## Y2MgSe3 (space group No. 139), (1 0 0)-oriented surface, d_slab = 7.9 Å
DFT-PBEsol results
electron work function: 3.21 eV

## Zn3MgO4 (space group No. 11), V_O^0 (next to 6 Zn), simulation box of 32 atoms
DFT-HSE06 results
computed width of the largest electronic gap close to E_F: 2.124 eV
computed occupied-unoccupied gap: 2.124 eV
observed: Zn3MgO4 (alloy, P63mc): band gap 3.83 eV (film, optical absorption)

## Ta2RuNiSi2 (space group R3m)
DFT-HSE06 results
remark: doubtful: it includes the strain energy of another functional's geometry
formation enthalpy: -0.58 eV/atom

## IrIn (space group C2/m), (100) surface, 12.0 Å film
DFT-PBEsol results
surface energy: 1.68 J m⁻²

## Ta2WMn (space group Fm-3m), (110) surface, 4.4 Å film
DFT-r2SCAN results
electron work function: 4.53 eV

## Ga4AsSb3 (space group No. 8), V_Ga^0 (site 4 of 6), relative to the pure elements, supercell of 32 atoms
r²SCAN+D3(BJ)-ATM results
E_f: 2.52 eV

## SnGe3 (space group No. 44), (1 1 0)-oriented surface, 11.9 Å slab, dangling bonds saturated with H
DFT-HSE06 results
E_vac − E_CBM: 3.61 eV

## Nb2PtSe6 (space group No. 12), V_Se^0 (site 1 of 3), relative to the pure elements, supercell of 27 atoms
HSE06+D3(BJ) results
remark: doubtful: it includes the strain energy of another functional's geometry
E_f: 3.47 eV

## Pd3TiSr2As4 (space group No. 115), Ti_Pd^0 (5-fold site), relative to the pure elements, supercell of 40 atoms
DFT-HSE06 results
remark: doubtful: it includes the strain energy of another functional's geometry
E_f: 1.04 eV

## filled skutterudite Ru4LaAs12 (space group No. 204), Pt_Ru, site fraction 1/8
DFT-PBEsol results
density of electronic states g(E) within roughly 0.4 eV on either side of the Fermi level: 0.165 states/eV per atom

## Bi2AuPd3Sb6 (space group No. 148), Bi_Au^0, simulation box of 48 atoms
DFT-PBEsol results
density of electronic states g(E) within roughly 0.4 eV on either side of the Fermi level: 0.425 states/eV per atom

## WMo14Al (space group P4/mmm), neutral O interstitial, 32-atom cell, from the pure elements
DFT-HSE06 results
remark: doubtful: it includes the strain energy of another functional's geometry
E_f: -1.70 eV

## C40 TaSi2 (space group No. 181), La_Ta, site fraction 1/18
r²SCAN+SOC results
remark: doubtful: it includes the strain energy of another functional's geometry
substitution energy: 4.08 eV

## trirutile NiSb2O6, (1 0 0)-oriented surface, d_slab = 4.7 Å
HISS results
ionization energy: 9.39 eV

## Ga2SeS (space group No. 160), nanosheet, 2 ML
r²SCAN+D3(BJ) results
remark: doubtful
E_vac − E_CBM: 3.55 eV

## Sn2GeS2Se4 (space group No. 156), Ga_Sn (next to 3 S and 3 Se), site fraction 1/8
DFT (LDA) results
computed occupied-unoccupied gap: 0.000 eV

## GaNi2Ca2C (space group No. 71), (1 0 0)-oriented surface, d_slab = 8.0 Å
DFT-r2SCAN results
surface energy: 1.44 J m⁻²

## Sc6Si2C (space group Fm-3m), W substituting for Sc, 1 in 24
DFT-r2SCAN results
substitution energy: 1.62 eV

## Ir4Ta2ScYSb2P2 (space group No. 6)
HSE03 results
remark: doubtful: it includes the strain energy of another functional's geometry
E_mix (ref. YScTa2Ir4Sb4 and YScTa2Ir4P4, both Pm): 40.63 meV atom⁻¹

## Zn2Pd5Si (space group No. 55), (1 0 0)-oriented surface, d_slab = 8.1 Å
DFT-r2SCAN results
density of electronic states g(E) within roughly 0.2 eV on either side of the Fermi level: 0.367 states/eV per atom

## In5ZnCa (space group No. 123)
optPBE-vdW results
density of electronic states g(E) within roughly 0.4 eV on either side of the Fermi level: 0.431 states/eV per atom

## AlPdPt2 (space group No. 127)
DFT (LDA) results
density of electronic states g(E) within roughly 0.4 eV on either side of the Fermi level: 0.620 states/eV per atom

## CuFr2F5 (space group No. 123)
r²SCAN+D3(BJ) results
remark: doubtful: a reported test of magnetic order or of stability may not show what is said of it
largest on-site spin moment: 1.147 μ_B

## CuNiCo4 (space group No. 156)
DFT-PBEsol results
density of electronic states g(E) within roughly 0.2 eV on either side of the Fermi level: 0.986 states/eV per atom
spin polarisation of the electronic states near the Fermi level: -67.07 %
isotropic shear modulus μ (Hill approximation): 97.46 GPa
Hill Young's modulus E_H: 255.4 GPa
stiffness matrix element C11: 373.6 GPa
stiffness matrix element C12: 186.1 GPa

## HgZrS2 (space group No. 166), (11-20)-oriented surface, d_slab = 5.4 Å
DFT-HSE06 results
computed band gap: 1.04 eV

## Nb2La2O5S2 (space group No. 139), N_O (4-fold site), 20% N substitution
DFT-r2SCAN results
unit cell dimension a: 4.020 Å
cell parameter along the c axis: 23.27 Å
mean distance between the dopant and its 2 nearest neighbours: 2.034 Å
relative variation of the volume per atom: 0.139 %

## Sc3Se2S (space group No. 71), (0 0 1)-oriented surface, d_slab = 22.8 Å
DFT-r2SCAN results
mean nearest-neighbor separation: 2.600 Å
vertical distance between the film's topmost and bottommost nuclei: 21.34 Å
closest atom–atom distance: 2.462 Å

## Mo2BaO6 (space group No. 12)
DFT-HSE06 results
computed band gap: 2.70 eV

## SnInMg14 (space group No. 123)
DFT-r2SCAN results
unit cell dimension a: 6.309 Å
cell parameter along the c axis: 9.062 Å

## LaZnAl (space group Imm2)
WC results
density of electronic states g(E) within roughly 0.2 eV on either side of the Fermi level: 0.550 states/eV per atom

## NiRh3 (space group No. 221), (1 1 1)-oriented surface, d_slab = 6.4 Å
DFT-HSE06 results
remark: doubtful: it includes the strain energy of another functional's geometry
surface energy: 1.69 J m⁻²

## In5Se6 (space group No. 12), Cl_Se (site 2 of 2), 5.56% Cl substitution
DFT-r2SCAN results
unit cell dimension a: 6.987 Å
cell parameter along the b axis: 12.09 Å
cell parameter along the c axis: 7.265 Å
mean distance between the dopant and its 5 nearest neighbours: 2.976 Å
relative variation of the volume per atom: 2.311 %